Relaxed structures from a DFT study of Pt on Cd's site in CdSe (P63mc)

They can include metastable forms and reference structures, such as a clean host or a free molecule. Learned potentials proposed many of the starting structures, and made any amorphous part.

A periodic cell (Cd23PtSe24, charge +2), relaxed in r2SCAN+rVV10:
48
Lattice="8.6326 0 -7.0431 -4.3163 7.476 -7.0431 4.3163 7.476 7.0431" pbc="T T T"
Se 6.427 8.765 -7.993
Se 4.311 4.959 -7.915
Se 2.125 8.736 -7.945
Cd 6.535 13.646 -7.058
Cd 4.447 2.483 -7.016
Cd 2.158 6.226 -7.021
Cd 6.364 6.319 -7.003
Cd 8.632 9.905 -7.017
Cd 4.287 9.995 -7.01
Se 8.595 2.665 -4.64
Se 4.314 2.494 -4.37
Se 2.093 6.22 -4.362
Se 6.414 6.286 -4.379
Se -0.019 9.95 -4.447
Se 4.305 9.98 -4.382
Se 8.654 9.951 -4.36
Se 6.501 13.736 -4.425
Se -2.139 6.223 -4.35
Cd -2.19 8.746 -3.6
Cd 6.479 1.258 -3.543
Cd 4.278 5.007 -3.53
Cd 8.591 5.102 -3.524
Cd 2.146 8.719 -3.525
Cd 6.465 8.762 -3.481
Cd 0.018 12.421 -3.527
Cd 4.333 12.482 -3.541
Cd 8.628 12.46 -3.522
Cd -0.008 4.944 -3.399
Se 1.935 1.162 -0.862
Se 4.271 4.959 -0.883
Se 8.642 5.012 -0.893
Se 2.166 8.68 -0.873
Se 0.017 12.38 -0.883
Se 4.337 12.455 -0.897
Se 6.581 8.713 -0.843
Se 11.102 8.768 -0.824
Se -0.081 4.871 -0.642
Cd 4.365 9.947 -0.054
Pt 0.09 2.519 -0.019
Cd 4.23 2.469 -0.04
Cd 6.446 6.207 -0.012
Cd 2.163 13.57 0.042
Cd 2.181 6.232 0.08
Se 6.472 6.2 2.629
Se 4.35 10.003 2.613
Se 2.181 6.25 2.71
Cd 6.455 8.679 3.458
Cd 2.226 8.76 3.485

A periodic cell (Cd23PtSe24, charge +2, atomic moments summing to 1.5 μB), relaxed in r2SCAN+rVV10:
48
Lattice="8.6326 0 -7.0431 -4.3163 7.476 -7.0431 4.3163 7.476 7.0431" pbc="T T T"
Se 4.284 4.975 -7.919
Se 2.146 8.742 -7.936
Se 6.464 8.72 -7.927
Cd 6.524 13.719 -7.063
Cd 4.356 2.511 -7.002
Pt 8.622 2.489 -7.015
Cd 2.139 6.238 -7.017
Cd 6.403 6.241 -7.031
Cd 4.312 9.996 -7.017
Se 8.693 2.517 -4.57
Se 4.314 2.478 -4.362
Se -2.153 6.218 -4.355
Se 2.129 6.223 -4.368
Se 6.461 6.229 -4.404
Se 0.013 9.962 -4.41
Se 4.319 9.978 -4.384
Se 8.63 9.965 -4.385
Se 6.486 13.733 -4.431
Cd 6.49 1.25 -3.534
Cd -0.007 4.948 -3.493
Cd 4.305 4.991 -3.534
Cd 8.62 5.023 -3.527
Cd -2.124 8.716 -3.519
Cd 2.168 8.72 -3.512
Cd 6.472 8.726 -3.515
Cd 0.016 12.444 -3.526
Cd 4.322 12.482 -3.539
Cd 8.615 12.46 -3.523
Se 4.298 4.971 -0.887
Se 8.647 5.018 -0.889
Se 2.157 8.669 -0.871
Se 6.537 8.707 -0.874
Se 10.982 8.85 -0.887
Se 0.009 12.44 -0.885
Se 4.308 12.479 -0.893
Se 1.959 1.291 -0.776
Se -0.058 4.784 -0.785
Cd 4.341 9.959 -0.06
Cd 4.297 2.501 0.005
Cd 2.161 6.195 0.043
Cd 6.46 6.219 0.013
Cd 0.011 9.944 0.014
Cd 2.145 13.643 0.053
Se 4.338 9.976 2.595
Se 2.167 6.228 2.67
Se 6.47 6.24 2.656
Cd 2.187 8.754 3.448
Cd 6.439 8.719 3.535

A periodic cell (Cd23PtSe24, charge +4), relaxed in r2SCAN+rVV10 with forces of up to 0.12 eV/Å left:
48
Lattice="8.6326 0 -7.0431 -4.3163 7.476 -7.0431 4.3163 7.476 7.0431" pbc="T T T"
Cd 2.077 8.687 -10.543
Se 4.279 4.985 -7.927
Se 6.471 8.721 -7.926
Se 2.15 8.755 -7.921
Cd 6.407 6.226 -7.059
Cd 4.26 2.549 -6.968
Pt 8.59 2.496 -7.005
Cd -2.188 6.222 -6.984
Cd 2.143 6.257 -7.014
Cd 4.322 9.989 -6.996
Cd 8.644 9.97 -7.015
Cd 6.483 13.687 -7.024
Se 8.611 2.438 -4.614
Se 2.128 6.239 -4.368
Se 6.459 6.227 -4.44
Se -0.001 9.982 -4.393
Se 4.302 9.978 -4.372
Se 8.619 9.961 -4.368
Se 6.455 13.717 -4.407
Se 4.275 2.502 -4.34
Se -2.177 6.224 -4.347
Cd -0.005 4.936 -3.606
Cd 4.304 5.016 -3.539
Cd 8.598 5.048 -3.511
Cd -2.102 8.706 -3.507
Cd 2.152 8.728 -3.508
Cd 6.458 8.724 -3.527
Cd 0.011 12.452 -3.485
Cd 4.294 12.472 -3.504
Cd 8.593 12.455 -3.526
Se 4.322 5.014 -0.898
Se 8.618 5.004 -0.887
Se 2.133 8.686 -0.872
Se 6.503 8.709 -0.886
Se -0.002 12.475 -0.852
Se 4.292 12.512 -0.863
Se 0.016 4.712 -0.84
Se 10.931 8.877 -0.796
Se 1.965 1.429 -0.745
Cd 4.315 9.972 -0.075
Cd 4.367 2.582 0.037
Cd 2.219 6.235 0.058
Cd 6.463 6.247 0.059
Se 4.288 9.947 2.594
Se 2.158 6.205 2.684
Se 6.456 6.252 2.696
Cd 2.151 8.725 3.464
Cd 6.404 8.744 3.532

A periodic cell (Cd23PtSe24, atomic moments summing to 1.5 μB), relaxed in r2SCAN+rVV10 with forces of up to 0.12 eV/Å left:
48
Lattice="8.6326 0 -7.0431 -4.3163 7.476 -7.0431 4.3163 7.476 7.0431" pbc="T T T"
Cd 4.329 4.996 -10.574
Cd 6.384 8.779 -10.617
Se 6.454 8.711 -7.955
Se 4.307 4.982 -7.922
Se 2.14 8.729 -7.899
Cd 4.415 2.485 -7.053
Cd 6.48 6.211 -7.051
Cd 2.147 6.219 -7.032
Cd 8.624 9.933 -7.029
Cd 4.316 9.979 -7.03
Se 8.54 2.603 -4.469
Se 4.321 2.509 -4.406
Se 2.114 6.221 -4.378
Se -2.135 6.251 -4.376
Se 6.447 6.268 -4.398
Se -0.038 9.963 -4.426
Se 4.302 9.975 -4.383
Se 8.662 9.961 -4.374
Se 6.49 13.732 -4.405
Cd 6.464 1.265 -3.5
Cd 4.3 5.003 -3.528
Cd 8.609 5.054 -3.49
Cd 2.125 8.723 -3.533
Cd 6.475 8.75 -3.505
Cd -0.01 12.446 -3.522
Cd 4.327 12.482 -3.542
Cd -0.012 4.952 -3.422
Se 2.085 1.2 -0.962
Se 4.282 4.97 -0.879
Se 2.143 8.668 -0.879
Se 6.534 8.72 -0.86
Se -0.002 12.427 -0.87
Se 4.314 12.448 -0.893
Se -0.04 4.777 -0.751
Se 8.665 5.016 -0.85
Se 11.014 8.839 -0.804
Cd 4.238 2.461 -0.038
Cd 2.1 6.173 0.024
Cd 6.453 6.209 -0.022
Cd 10.838 6.298 -0.014
Cd 4.323 9.94 -0.043
Cd 2.157 13.674 0.01
Pt 0.18 2.407 0.101
Se 6.463 6.204 2.622
Se 4.328 9.991 2.604
Se 2.158 6.262 2.675
Cd 6.477 8.707 3.439
Cd 2.217 8.751 3.574

A periodic cell (Cd23PtSe24, charge -2), relaxed in r2SCAN+rVV10 with forces of up to 0.20 eV/Å left:
48
Lattice="8.6326 0 -7.0431 -4.3163 7.476 -7.0431 4.3163 7.476 7.0431" pbc="T T T"
Cd 4.368 5.043 -10.629
Se 4.242 4.925 -7.972
Se 2.096 8.704 -7.974
Se 6.462 8.699 -7.813
Cd 4.266 10.045 -7.179
Cd 2.107 6.205 -7.11
Cd -2.231 6.402 -7.128
Cd -0.148 9.852 -7.075
Cd 6.354 6.147 -6.957
Pt 8.902 3.611 -6.344
Se -2.066 6.214 -4.45
Se 2.213 6.22 -4.456
Se 4.316 9.975 -4.476
Se 6.476 13.678 -4.476
Se 4.308 2.49 -4.408
Se 0.097 9.961 -4.396
Se 8.728 9.985 -4.387
Se 8.808 2.316 -4.285
Se 6.419 6.298 -4.337
Cd 8.715 4.974 -3.968
Cd 0.079 4.866 -3.681
Cd 6.504 1.248 -3.622
Cd 6.514 8.817 -3.554
Cd 4.323 4.955 -3.452
Cd 2.223 8.681 -3.46
Cd 0.076 12.448 -3.471
Cd 4.346 12.444 -3.528
Cd -1.961 8.646 -3.398
Cd 2.218 1.229 -3.334
Cd 10.868 8.872 -3.246
Se 8.605 5.009 -1.106
Se -0.163 5.155 -1.076
Se 6.45 8.729 -0.903
Se 4.219 12.44 -0.875
Se 1.847 1.439 -0.758
Se 4.324 4.925 -0.815
Se 2.152 8.449 -0.829
Se -0.01 12.405 -0.825
Se 11 8.854 -0.658
Cd 10.709 6.297 -0.149
Cd 4.21 9.893 -0.06
Cd 8.689 9.87 -0.053
Cd 6.52 6.205 -0.038
Cd 0.091 9.875 -0.017
Cd 2.038 5.785 0.261
Se 6.529 6.255 2.629
Se 4.389 9.868 2.582
Se 2.315 6.403 2.816

A periodic cell (Cd23PtSe24, charge -1, atomic moments summing to 0.8 μB), relaxed in r2SCAN+rVV10 with forces of up to 0.21 eV/Å left:
48
Lattice="8.6326 0 -7.0431 -4.3163 7.476 -7.0431 4.3163 7.476 7.0431" pbc="T T T"
Cd 4.344 5.016 -10.573
Se 4.287 4.982 -7.92
Se 2.106 8.736 -7.933
Se 6.444 8.694 -7.878
Cd 4.396 2.47 -7.06
Cd 6.503 6.175 -7.06
Cd -2.147 6.292 -7.104
Cd 2.136 6.236 -7.036
Cd 4.271 9.977 -7.04
Pt 8.362 2.356 -6.753
Se 4.329 2.461 -4.401
Se 8.769 2.581 -4.354
Se -2.121 6.228 -4.425
Se 2.141 6.21 -4.377
Se 6.474 6.217 -4.393
Se 0.034 9.957 -4.417
Se 4.336 9.985 -4.385
Se 8.639 10.001 -4.433
Se 6.519 13.772 -4.432
Cd 6.579 1.331 -3.558
Cd 4.358 12.512 -3.568
Cd 4.318 4.956 -3.512
Cd -2.106 8.699 -3.48
Cd 2.181 8.714 -3.512
Cd 6.507 8.713 -3.542
Cd 2.159 1.253 -3.397
Cd -0.02 4.959 -3.415
Cd 8.655 5.039 -3.447
Se 10.865 8.795 -1.011
Se 4.264 4.937 -0.862
Se 2.144 8.642 -0.864
Se 6.514 8.71 -0.895
Se 0.006 12.456 -0.906
Se 4.309 12.453 -0.914
Se 1.873 1.315 -0.775
Se -0.114 4.693 -0.786
Se 8.646 5.026 -0.806
Cd 1.995 6.089 -0.056
Cd 4.328 9.942 -0.065
Cd 4.154 2.391 -0.04
Cd 6.416 6.215 -0.004
Cd 10.846 6.339 -0.048
Cd -0.005 9.962 -0.042
Se 2.161 6.239 2.6
Se 6.481 6.26 2.645
Se 4.389 9.996 2.576
Cd 2.215 8.758 3.394
Cd 4.318 4.983 3.484

A periodic cell (Cd23PtSe24, charge +1, atomic moments summing to 0.8 μB), relaxed in r2SCAN+rVV10 with forces of up to 0.10 eV/Å left:
48
Lattice="8.6326 0 -7.0431 -4.3163 7.476 -7.0431 4.3163 7.476 7.0431" pbc="T T T"
Se 2.138 8.743 -7.981
Se 6.413 8.772 -7.983
Se 4.234 4.97 -7.914
Cd -0.068 9.909 -7.063
Cd 4.407 2.501 -7.007
Cd 2.104 6.252 -7.012
Cd 6.274 6.34 -7
Cd 8.612 9.913 -7.035
Cd 4.279 10.025 -7.031
Se 8.719 2.566 -4.689
Se 6.489 13.748 -4.455
Se 4.309 2.469 -4.355
Se 2.089 6.217 -4.354
Se 6.426 6.244 -4.371
Se 0.023 9.947 -4.424
Se 4.317 9.975 -4.393
Se 8.636 9.959 -4.383
Se -2.152 6.198 -4.332
Cd 6.548 1.29 -3.601
Cd 8.614 4.998 -3.567
Cd -2.156 8.73 -3.59
Cd 4.334 12.486 -3.557
Cd 4.273 4.984 -3.523
Cd 2.173 8.713 -3.495
Cd 6.471 8.735 -3.493
Cd 0.018 12.432 -3.535
Cd 8.6 12.461 -3.522
Cd -0.025 4.94 -3.391
Se 4.243 4.936 -0.87
Se 8.652 5.04 -0.914
Se 6.568 8.696 -0.852
Se 11.056 8.891 -0.866
Se -0.017 12.397 -0.89
Se 4.333 12.412 -0.908
Se 2.007 1.069 -0.757
Se 2.156 8.654 -0.845
Se -0.215 4.93 -0.689
Pt 0.17 2.577 -0.151
Cd 10.847 6.293 -0.06
Cd 6.431 6.187 -0.021
Cd 4.364 9.918 -0.029
Cd 2.101 6.168 0.061
Cd 2.164 13.494 0.078
Se 6.472 6.223 2.63
Se 4.365 9.988 2.63
Se 2.17 6.251 2.697
Cd 2.203 8.77 3.486
Cd 6.451 8.681 3.575

A periodic cell (Cd23PtSe24, charge +1, atomic moments summing to 2.2 μB), relaxed in r2SCAN+rVV10 with forces of up to 0.14 eV/Å left:
48
Lattice="8.6326 0 -7.0431 -4.3163 7.476 -7.0431 4.3163 7.476 7.0431" pbc="T T T"
Se 4.3 4.974 -7.919
Se 2.148 8.734 -7.935
Se 6.474 8.706 -7.938
Cd 6.467 6.198 -7.064
Cd 4.321 2.5 -7.003
Pt 8.606 2.482 -7.024
Cd -2.183 6.241 -7.011
Cd 2.149 6.237 -7.03
Cd 4.32 9.969 -7.027
Cd 8.635 9.956 -7.035
Se 8.635 2.48 -4.558
Se 4.305 2.486 -4.361
Se -2.148 6.221 -4.365
Se 2.146 6.232 -4.381
Se 6.475 6.227 -4.423
Se 0.01 9.968 -4.408
Se 4.323 9.972 -4.389
Se 8.645 9.958 -4.385
Se 6.477 13.707 -4.419
Cd 8.627 4.987 -3.552
Cd 6.475 1.237 -3.537
Cd 2.129 1.256 -3.488
Cd 0.012 4.957 -3.506
Cd 4.318 4.996 -3.53
Cd -2.143 8.725 -3.541
Cd 2.167 8.726 -3.511
Cd 6.482 8.719 -3.525
Cd 0.014 12.452 -3.518
Cd 4.32 12.471 -3.521
Cd 8.623 12.456 -3.523
Se 4.319 4.991 -0.884
Se 8.636 4.986 -0.904
Se 2.152 8.686 -0.87
Se 6.501 8.716 -0.878
Se 0.005 12.454 -0.873
Se 4.295 12.49 -0.874
Se 2.006 1.343 -0.792
Se 0.015 4.804 -0.817
Se 10.906 8.804 -0.821
Cd 4.309 2.513 -0.002
Cd 2.167 6.204 0.033
Cd 6.477 6.228 0.015
Cd 10.801 6.235 -0.019
Cd 4.32 9.972 -0.039
Se 4.322 9.968 2.615
Se 2.167 6.234 2.672
Se 6.476 6.247 2.663
Cd 2.186 8.742 3.525

A periodic cell (Cd23PtSe24, charge +3, atomic moments summing to 0.7 μB), relaxed in r2SCAN+rVV10:
48
Lattice="8.6326 0 -7.0431 -4.3163 7.476 -7.0431 4.3163 7.476 7.0431" pbc="T T T"
Se 4.284 4.987 -7.918
Se 6.45 8.745 -7.948
Se 2.138 8.754 -7.929
Cd 6.406 6.259 -7.05
Cd 4.317 2.531 -6.99
Pt 8.61 2.509 -7.02
Cd 2.138 6.253 -7.013
Cd 4.307 9.998 -6.999
Cd 8.632 9.958 -7.016
Cd 6.494 13.694 -7.044
Se 8.617 2.538 -4.608
Se 4.287 2.498 -4.352
Se 2.114 6.231 -4.361
Se 6.439 6.249 -4.42
Se -0.007 9.972 -4.412
Se 4.301 9.98 -4.374
Se 8.623 9.962 -4.365
Se 6.463 13.728 -4.415
Se -2.167 6.222 -4.339
Cd 6.432 1.237 -3.519
Cd -0.007 4.938 -3.518
Cd 4.297 5.013 -3.529
Cd 8.589 5.048 -3.522
Cd -2.14 8.725 -3.542
Cd 2.149 8.725 -3.509
Cd 6.458 8.732 -3.512
Cd 0.007 12.443 -3.496
Cd 4.306 12.473 -3.509
Cd 8.596 12.462 -3.522
Se 4.298 4.995 -0.885
Se 8.624 5.014 -0.891
Se 2.141 8.692 -0.867
Se 6.521 8.711 -0.869
Se 0 12.45 -0.858
Se 4.303 12.488 -0.868
Se 1.94 1.318 -0.779
Se -0.023 4.797 -0.753
Se 10.971 8.837 -0.816
Cd 4.329 9.966 -0.057
Cd 4.302 2.534 0.006
Cd 6.457 6.234 0.04
Cd 2.188 6.237 0.062
Cd 2.141 13.662 0.059
Se 4.308 9.963 2.612
Se 2.159 6.223 2.693
Se 6.459 6.234 2.678
Cd 2.168 8.736 3.474
Cd 6.425 8.72 3.523

A periodic cell (Cd23PtSe24, atomic moments summing to 1.5 μB), relaxed in r2SCAN+rVV10 with forces of up to 0.11 eV/Å left:
48
Lattice="8.6326 0 -7.0431 -4.3163 7.476 -7.0431 4.3163 7.476 7.0431" pbc="T T T"
Cd 6.411 8.749 -10.66
Se 2.145 8.733 -7.973
Se 6.423 8.761 -7.995
Se 4.271 4.957 -7.92
Cd 2.129 6.239 -7.057
Cd 4.389 2.469 -7.021
Cd 6.356 6.304 -7.034
Cd 8.609 9.918 -7.04
Cd 4.289 9.997 -7.043
Se 8.627 2.527 -4.667
Se 4.298 2.476 -4.37
Se -2.163 6.213 -4.369
Se 2.122 6.228 -4.399
Se 6.445 6.242 -4.391
Se 8.648 9.94 -4.385
Se -0.004 9.951 -4.425
Se 4.312 9.966 -4.399
Se 6.478 13.715 -4.423
Cd 6.526 1.278 -3.593
Cd 8.62 4.959 -3.577
Cd 2.144 1.217 -3.471
Cd 4.289 4.984 -3.53
Cd 2.151 8.716 -3.515
Cd 6.472 8.727 -3.498
Cd -0.004 12.436 -3.531
Cd 8.616 12.444 -3.527
Cd 4.32 12.469 -3.54
Cd -0.012 4.979 -3.444
Se 4.26 4.952 -0.876
Se 8.64 5.011 -0.918
Se 2.157 8.689 -0.865
Se 6.527 8.698 -0.854
Se -0.024 12.408 -0.883
Se 4.321 12.415 -0.893
Se 2.066 1.133 -0.81
Se -0.129 4.985 -0.78
Se 10.991 8.832 -0.792
Pt 0.153 2.594 -0.161
Cd 4.259 2.441 -0.032
Cd 2.103 6.197 0.027
Cd 6.442 6.187 -0.017
Cd 10.814 6.278 -0.034
Cd 4.344 9.927 0.004
Cd 2.152 13.585 0.029
Se 6.465 6.219 2.635
Se 2.159 6.254 2.677
Se 4.338 9.982 2.652
Cd 2.198 8.745 3.58

A periodic cell (Cd23PtSe24, charge -1, atomic moments summing to 0.8 μB), relaxed in r2SCAN+rVV10 with forces of up to 0.24 eV/Å left:
48
Lattice="8.6326 0 -7.0431 -4.3163 7.476 -7.0431 4.3163 7.476 7.0431" pbc="T T T"
Cd 4.333 5.016 -10.55
Se 2.104 8.71 -7.964
Se 4.281 4.977 -7.899
Se 6.455 8.674 -7.87
Cd 6.516 6.149 -7.057
Cd -2.149 6.284 -7.066
Cd 4.262 9.945 -7.063
Cd 2.118 6.227 -7.023
Pt 8.293 2.296 -6.678
Se 4.316 2.452 -4.385
Se -2.11 6.204 -4.39
Se 2.122 6.198 -4.363
Se 6.468 6.223 -4.39
Se 0.051 9.961 -4.423
Se 4.327 9.981 -4.402
Se 8.642 10 -4.417
Se 6.51 13.757 -4.424
Se 8.81 2.59 -4.315
Cd 6.596 1.335 -3.611
Cd 4.344 12.501 -3.56
Cd 4.313 4.956 -3.52
Cd -2.063 8.684 -3.473
Cd 2.186 8.704 -3.508
Cd 6.496 8.725 -3.548
Cd -0.019 4.924 -3.359
Cd 8.654 5.068 -3.446
Cd 2.16 1.239 -3.338
Se 10.826 8.774 -0.99
Se 4.269 4.929 -0.864
Se 2.131 8.625 -0.857
Se 6.486 8.708 -0.898
Se 0.007 12.449 -0.889
Se 4.293 12.439 -0.904
Se 8.631 5.006 -0.805
Se 1.86 1.313 -0.723
Se -0.103 4.642 -0.732
Cd 4.172 2.38 -0.053
Cd 2.006 6.072 -0.042
Cd 6.413 6.219 0.002
Cd 10.828 6.311 -0.043
Cd 4.301 9.932 -0.043
Cd 8.672 9.939 -0.001
Cd -0.008 9.957 -0.024
Se 2.175 6.244 2.615
Se 4.4 9.98 2.598
Se 6.479 6.266 2.652
Cd 2.219 8.761 3.418
Cd 4.327 4.979 3.501

A periodic cell (Cd23PtSe24, charge -1, atomic moments summing to 0.8 μB), relaxed in r2SCAN+rVV10:
48
Lattice="8.6326 0 -7.0431 -4.3163 7.476 -7.0431 4.3163 7.476 7.0431" pbc="T T T"
Cd 4.335 5.022 -10.575
Cd 6.45 8.747 -10.518
Se 4.3 4.994 -7.923
Se 6.455 8.737 -7.871
Se 2.11 8.762 -7.884
Cd 4.428 2.479 -7.071
Cd 2.144 6.246 -7.053
Cd -2.156 6.275 -7.084
Cd 6.484 6.218 -7.047
Cd 4.292 10.017 -7.04
Pt 8.673 2.564 -6.904
Se 4.334 2.491 -4.413
Se 8.658 2.514 -4.401
Se 2.164 6.241 -4.401
Se 6.486 6.231 -4.386
Se -2.153 6.27 -4.424
Se -0.013 9.975 -4.4
Se 4.324 9.987 -4.383
Se 8.657 9.991 -4.389
Se 6.492 13.757 -4.408
Cd 2.17 1.265 -3.477
Cd 6.52 1.299 -3.493
Cd -0.016 5.007 -3.505
Cd 4.323 4.98 -3.517
Cd 8.646 4.964 -3.481
Cd 2.152 8.735 -3.522
Cd 6.495 8.728 -3.529
Cd 4.333 12.5 -3.546
Se 1.968 1.278 -0.859
Se -0.094 4.858 -0.883
Se 4.265 4.973 -0.862
Se 2.151 8.689 -0.872
Se 6.531 8.729 -0.879
Se 11.015 8.879 -0.863
Se -0.009 12.468 -0.883
Se 4.31 12.457 -0.896
Se 8.662 5.058 -0.83
Cd 4.174 2.444 -0.018
Cd 2.029 6.161 -0.024
Cd 6.434 6.226 -0.009
Cd 10.84 6.376 -0.026
Cd 0.006 9.978 0.001
Cd 4.333 9.952 -0.035
Se 6.468 6.249 2.639
Se 2.14 6.262 2.638
Se 4.352 10 2.602
Cd 4.3 4.999 3.508
Cd 2.21 8.758 3.543

A periodic cell (Cd23PtSe24, charge -2), relaxed in r2SCAN+rVV10 with forces of up to 0.17 eV/Å left:
48
Lattice="8.6326 0 -7.0431 -4.3163 7.476 -7.0431 4.3163 7.476 7.0431" pbc="T T T"
Cd 4.335 5.017 -10.528
Se 2.058 8.733 -8.199
Se 4.277 5.014 -7.88
Se 6.46 8.668 -7.86
Cd 4.18 9.901 -7.185
Cd 6.58 6.117 -7.074
Cd 2.1 6.334 -7.111
Cd -2.21 6.376 -7.078
Cd 4.259 2.513 -6.986
Cd 8.614 9.964 -7.037
Cd 6.502 13.72 -6.997
Pt 7.952 2.039 -6.333
Se 0.095 9.965 -4.483
Se 4.317 9.977 -4.492
Se -2.112 6.195 -4.398
Se 2.143 6.241 -4.435
Se 6.46 6.249 -4.396
Se 8.662 9.992 -4.385
Se 6.453 13.664 -4.353
Se 4.201 2.479 -4.341
Se 8.975 2.687 -4.237
Cd 6.622 1.38 -4.062
Cd 6.472 8.755 -3.559
Cd 4.301 4.983 -3.51
Cd 8.678 5.153 -3.463
Cd -1.993 8.662 -3.472
Cd 2.205 8.722 -3.525
Cd 4.268 12.451 -3.531
Cd 0.027 5.018 -3.325
Cd 2.104 1.247 -3.244
Se 4.263 4.958 -0.855
Se 2.126 8.669 -0.874
Se 6.412 8.741 -0.906
Se 10.663 8.694 -0.887
Se -0.006 12.443 -0.905
Se 4.244 12.482 -0.876
Se 8.607 4.998 -0.815
Se 1.751 1.405 -0.658
Se -0.048 4.625 -0.742
Cd 4.161 2.35 -0.144
Cd 1.983 6.112 -0.054
Cd 6.414 6.243 0.001
Cd 4.257 9.98 0.01
Se 2.205 6.346 2.611
Se 4.391 10.044 2.634
Se 6.454 6.293 2.66
Cd 4.299 4.97 3.472
Cd 2.263 8.822 3.545

A periodic cell (Cd23PtSe24, charge -2), relaxed in r2SCAN+rVV10 with forces of up to 0.15 eV/Å left:
48
Lattice="8.6326 0 -7.0431 -4.3163 7.476 -7.0431 4.3163 7.476 7.0431" pbc="T T T"
Cd 4.404 4.987 -10.505
Se 2.118 8.796 -8.137
Se 4.345 5.05 -7.86
Se 6.483 8.68 -7.87
Cd 4.255 10.011 -7.176
Cd 6.662 6.136 -7.069
Cd -2.132 6.37 -7.097
Cd 2.171 6.369 -7.109
Cd 4.271 2.561 -6.958
Cd 6.801 13.98 -6.856
Pt 7.849 1.853 -6.375
Se 0.097 9.966 -4.469
Se 4.362 9.954 -4.479
Se -2.069 6.183 -4.413
Se 2.187 6.243 -4.434
Se 6.535 6.232 -4.39
Se 8.695 9.99 -4.421
Se 4.248 2.494 -4.326
Se 8.954 2.608 -4.341
Se 6.498 13.636 -4.265
Cd 6.63 1.348 -3.936
Cd 4.354 5.005 -3.507
Cd -1.999 8.65 -3.478
Cd 2.223 8.728 -3.537
Cd 6.529 8.74 -3.55
Cd 4.29 12.419 -3.521
Cd 0.066 5.002 -3.357
Cd 8.72 5.069 -3.433
Cd 2.164 1.223 -3.268
Se 10.569 8.746 -1.036
Se 4.356 4.981 -0.855
Se 2.164 8.695 -0.884
Se 6.46 8.735 -0.904
Se 0.059 12.467 -0.915
Se 4.327 12.493 -0.869
Se 0.028 4.665 -0.779
Se 8.833 5.079 -0.785
Se 1.808 1.393 -0.692
Cd 4.181 2.384 -0.13
Cd 2.064 6.133 -0.09
Cd 6.567 6.213 -0.041
Cd 0.001 9.983 -0.026
Cd 4.312 9.983 -0.018
Se 2.22 6.289 2.578
Se 6.506 6.275 2.631
Se 4.457 10.032 2.606
Cd 2.312 8.792 3.414
Cd 4.34 4.986 3.463

A periodic cell (Cd23PtSe24, charge -2), relaxed in r2SCAN+rVV10 with forces of up to 0.16 eV/Å left:
48
Lattice="8.6326 0 -7.0431 -4.3163 7.476 -7.0431 4.3163 7.476 7.0431" pbc="T T T"
Cd 4.329 5.02 -10.573
Cd 6.445 8.751 -10.522
Se 4.333 4.955 -7.922
Se 2.14 8.702 -7.888
Se 6.49 8.677 -7.869
Cd 6.591 6.124 -7.097
Cd 2.167 6.19 -7.059
Cd -2.171 6.347 -7.095
Cd 4.317 9.947 -7.057
Pt 8.719 2.461 -6.832
Se 4.327 2.488 -4.445
Se 8.636 2.466 -4.4
Se 2.176 6.226 -4.406
Se 6.508 6.212 -4.421
Se -2.15 6.264 -4.429
Se -0.013 9.982 -4.403
Se 4.321 9.973 -4.394
Se 8.646 9.989 -4.4
Se 6.473 13.724 -4.414
Cd 2.17 1.287 -3.458
Cd 6.501 1.277 -3.505
Cd 8.664 4.92 -3.518
Cd -0.014 5.01 -3.462
Cd 4.347 4.967 -3.53
Cd 2.144 8.727 -3.536
Cd 6.492 8.703 -3.545
Cd 4.321 12.481 -3.528
Cd 10.789 8.718 -3.411
Se 0.013 4.733 -0.86
Se 4.286 4.978 -0.875
Se 8.629 4.981 -0.856
Se 2.131 8.709 -0.887
Se 6.444 8.711 -0.892
Se -0.023 12.499 -0.876
Se 4.289 12.454 -0.877
Se 2.029 1.353 -0.846
Se 10.977 8.843 -0.805
Cd 2.034 6.169 -0.058
Cd 8.697 9.874 -0.078
Cd 4.243 2.449 -0.032
Cd 6.451 6.212 -0.003
Cd 10.757 6.36 -0.05
Cd -0.006 10.004 -0.009
Cd 4.285 9.958 0.019
Se 2.14 6.256 2.613
Se 6.468 6.256 2.649
Se 4.305 9.979 2.647
Cd 4.292 5.008 3.513

A periodic cell (Cd23PtSe24, charge -1, atomic moments summing to 0.8 μB), relaxed in r2SCAN+rVV10 with forces of up to 0.16 eV/Å left:
48
Lattice="8.6326 0 -7.0431 -4.3163 7.476 -7.0431 4.3163 7.476 7.0431" pbc="T T T"
Cd 4.326 5.024 -10.565
Se 4.289 4.981 -7.913
Se 2.135 8.735 -7.936
Se 6.457 8.712 -7.878
Cd -2.135 6.245 -7.066
Cd 6.485 6.198 -7.051
Cd 2.137 6.237 -7.037
Cd 4.291 9.989 -7.042
Pt 8.568 2.421 -6.896
Se 4.338 2.471 -4.408
Se 8.747 2.561 -4.417
Se -2.136 6.243 -4.402
Se 2.138 6.217 -4.38
Se 6.48 6.222 -4.387
Se 0.025 9.967 -4.407
Se 4.325 9.982 -4.386
Se 8.627 10.004 -4.413
Se 6.499 13.766 -4.426
Cd 6.582 1.327 -3.562
Cd 4.318 4.966 -3.525
Cd 8.651 4.995 -3.465
Cd -2.134 8.733 -3.481
Cd 2.17 8.717 -3.506
Cd 6.489 8.717 -3.528
Cd 4.346 12.499 -3.55
Cd 2.174 1.25 -3.429
Cd -0.025 4.965 -3.434
Se 10.926 8.835 -0.957
Se 4.263 4.946 -0.868
Se 2.144 8.656 -0.857
Se 6.509 8.709 -0.881
Se 4.32 12.43 -0.898
Se 0 12.463 -0.886
Se 1.98 1.259 -0.804
Se -0.109 4.765 -0.804
Se 8.652 5.033 -0.82
Cd 4.212 2.413 -0.029
Cd 2.018 6.114 -0.029
Cd 6.423 6.209 -0.008
Cd 10.834 6.359 -0.048
Cd 4.324 9.93 -0.016
Cd 8.715 9.938 -0.029
Cd 0 9.971 -0.019
Se 2.158 6.238 2.624
Se 6.48 6.25 2.641
Se 4.362 9.979 2.619
Cd 4.321 4.989 3.506
Cd 2.175 8.743 3.46
